DFT results

Task: estimate the PBE+D3(BJ) result for SbI3F8 (P-1, #2) (remark: doubtful).
Answer: volume 22 Å³/atom

Q: What does DFT-r2SCAN give for an isolated sheet of 3R-MoS2 (R3m, #160) (1 layer)?
A: The theoretical band gap is 1.9 eV.

Q: What does MACE-MPA-0 (machine-learned potential) give for the (10-10) surface of YAgSi (P-62m) (18.0 Å film)?
A: The surface energy is 1.5 J/m2.

Q: What does DFT-PBEsol give for TaVWSi6 (I4mm, #107)?
A: The energy of formation is -0.5 eV/atom.

Q: What does DFT (LDA) give for a (11-20) slab of HfZr2S6 (P-3m1, #164) (4.7 Å film)?
A: The work function is 5.2 eV.

Task: estimate the GLLB-SC result for an isolated sheet of ZrSeS.
Answer: mean electron mass 0.43 m_e

Task: estimate the r²SCAN+rVV10 result for a sheet of MnPSe3 (C2/m) (2 layers) (remark: not the ground state).
Answer: electron affinity 4.9 eV

Task: estimate the MACE-MPA-0+D3(BJ) (machine-learned potential) result for a Br atom occupying a Te lattice site in ordered GaTe0.25Se0.75 (P3m1, #156) (1 in 4).
Answer: substitution energy -0.8 eV

Q: What does DFT-PBE give for a (010)-oriented film of TiRe (about 9 Å thick ({110} on the underlying cubic axes), with Nb for the outermost Ti)?
A: The density of states within about 0.2 eV of the Fermi level is 0.796 states/eV per atom.

Q: What does PET-OMat-S+D3(BJ) (machine-learned potential) give for an isolated sheet of ordered W0.5Mo0.5S2 (Pmma, #51) (1 layer)?
A: The energy of formation is -0.9 eV/atom.

Task: estimate the CHGNet 0.3.0 (machine-learned potential) result for the (100) surface of β-Sn (I41/amd) (11.9 Å film).
Answer: surface energy 0.1 J/m2
In experiments on Sn (I41/amd), the mean surface energy is 0.685 J/m² (in Sn vapour, wire stretching).

Q: What does SCAN give for a Si atom occupying an As lattice site in KNa2AsO4 (I-42m, #121) (1 in 4)?
A: The net spin moment of the cell is 1 μB and the largest spin moment on one atom is 0.215 μB.

Task: estimate the LAK result for a (10-10) slab of wurtzite GaSb (7.5 Å film).
Answer: theoretical band gap 0.8 eV
As measured, GaSb (P63mc) has a band gap of 0.84 eV (nanostructure, monochromated valence EELS onset).

Q: What does DFT-PBEsol give for a (11-20)-oriented film of AlBN2 (about 7 Å thick (on the ordered crystal's own axes), with Ga for the outermost Al)?
A: The ionization energy is 5.2 eV.

Task: estimate the r²SCAN+rVV10 result for an isolated sheet of BiSbTe3 (R3m, #160) (1 layer) (remark: doubtful).
Answer: ionization energy 5.2 eV

Q: What does MACE-MPA-0 (machine-learned potential) give for a Bi atom occupying a Ti lattice site in tetragonal Zn2TiO4 (1 in 4)?
A: The substitution energy is 6.6 eV.

Task: estimate the r²SCAN+D4 result for CaIn2Si2 (P4mm) (remark: doubtful: it includes the strain energy of another functional's geometry).
Answer: energy of formation 0.0 eV/atom

Task: estimate the DFT-PBEsol result for MnCoS2 (P-3m1, #164).
Answer: energy of formation -0.5 eV/atom

Q: What does DFT-PBEsol give for pyrophanite (MnTiO3) (R-3, #148)?
A: The largest spin moment on one atom is 3.829 μB.
Experimentally, it has an ordered moment of 4.55 μB (trigonal, for Mn, 4.2 K).

Q: What does PET-OMAD-S (machine-learned potential) give for Hf6C5 (C2/m, #12)?
A: The bulk modulus is 198 GPa.

Task: estimate the DFT-PBEsol result for a neutral O vacancy (next to 2 Zr) in Ba2ZrTiO6 (P4mm) (30-atom cell).
Answer: mean outward shift of the defect site's first shell of neighbours 0.034 Å and largest shift of a host atom 0.068 Å

Task: estimate the DFT-PBEsol result for the (100) surface of CaGaN (P4/nmm) (5.3 Å film).
Answer: surface energy 1.3 J/m2

Q: What does HSE03 give for a (110) slab of K2MgMnF6 (C2/m, #12) (12.4 Å film)?
A: The net moment is 0.5 μB/atom.

Q: What does HSE06@PBE give for a neutral Te vacancy (site 2 of 2) in a sheet of As2Te3 (30-atom cell)?
A: The electron affinity is 3.6 eV.

Task: estimate the r²SCAN+D3(BJ) result for a (010) slab of ordered In0.25Ga0.75N (Cm, #8) (4.9 Å film).
Answer: electron affinity 4.4 eV

Q: What does DFT (LDA) give for GeC (R-3m, #166)?
A: The theoretical band gap is 0.6 eV.

Q: What does DFT-r2SCAN give for a (100) slab of YScN2 (P4/nmm, #129) (8.4 Å film)?
A: The surface energy is 2.6 J/m2.

Task: estimate the DFT-PBE result for TiMoSi4 (F222, #22).
Answer: lattice constant a 4.695 Å, lattice constant b 8.286 Å, lattice constant c 8.577 Å, density 5.099 g/cm³, mean distance to the nearest neighbour 2.521 Å and mean distance from Mo to its 10 nearest neighbours 2.671 Å

Q: What does DFT-PBEsol give for a (110) slab of CoPt2Cu (Pmmm, #47) (8.6 Å film)?
A: The work function is 5.3 eV.

Task: estimate the DFT-PBEsol result for neutral interstitial H in CoTe2 (Pnnm, #58) (24-atom cell).
Answer: density of states within about 0.4 eV of the Fermi level 0.720 states/eV per atom

Q: What does DFT-PBEsol give for a neutral Ti vacancy (site 1 of 2) in HfTi3O8 (Cmmm) (24-atom cell)?
A: The mean outward shift of the defect site's first shell of neighbours is 0.186 Å and the largest shift of a host atom is 0.309 Å.

Q: What does SevenNet-0 (machine-learned potential) give for ordered In0.5Ga0.5AlO3 (R32, #155)?
A: The energy of formation is -2.3 eV/atom.